Simulation summary

cubic STO, uniaxially strained by +1% along [110] by GGA-PBEsol → mean atomic volume 12 A^3/atom; vs observed: unstrained SrTiO3 (Pm-3m): volume = 11.91 Å³/atom (diffraction)